How well do first-principles methods describe Mo2S3 (P21/m)?

Volume. Calculations give 21.04 Å³/atom with PBE+U, 18.5 Å³/atom with vdW-DF2, 15.91 Å³/atom with AM05, 18.06 Å³/atom with BLYP, 17.44 Å³/atom with B3LYP, 15.92 Å³/atom with DFT (PBEsol), 15.58 Å³/atom with DFT-LDA, 16.71 Å³/atom with DFT (PBE), 16.3 Å³/atom with revTPSS, 16.29 Å³/atom with hybrid DFT (HSE06), 16.32 Å³/atom with OFR2, 16.66 Å³/atom with PET-OMATPES (a learned potential that was trained on r²SCAN), at its own relaxed structure and not DFT's, 16.47 Å³/atom with r²SCAN+rVV10 and 16.7 Å³/atom with DFT (r2SCAN). Experiment gives 16.48 Å³/atom (diffraction).

Density. Calculations give 5.736 g/cm³ with DFT (PBE), 5.73 g/cm³ with DFT (r2SCAN), 6.01 g/cm³ with DFT (PBEsol), 5.81 g/cm³ with r²SCAN+D4 and 5.81 g/cm³ with r²SCAN+rVV10. In the lab it is 5.91 g/cm³ (monoclinic), 5.9 g/cm³ and 5.806 g/cm³ (x-ray).

Formation energy. Calculations give -0.678 eV/atom with BEEF-vdW, -0.816 eV/atom with DFT (r2SCAN), -0.849 eV/atom with r²SCAN+D4, -0.824 eV/atom with r²SCAN0, -0.844 eV/atom with r²SCAN+D3, -0.727 eV/atom with revTPSS, -0.768 eV/atom with PBE0, -0.876 eV/atom with DFT-LDA, -0.802 eV/atom with r²SCAN-L, -0.6 eV/atom with RPBE, -0.813 eV/atom with vdW-DF3-opt2, -0.711 eV/atom with DFT (PBE), -0.818 eV/atom with DFT (PBEsol) and -0.769 eV/atom with hybrid DFT (HSE06). Experiment gives -98 kcal/mol, or -0.85 eV/atom (formation enthalpy, 298 K), -407 kJ/mol, or -0.844 eV/atom (formation enthalpy), -407.1 kJ/mol, or -0.8439 eV/atom (formation enthalpy) and -387 kJ/mol, or -0.80224 eV/atom (formation enthalpy, 298 K).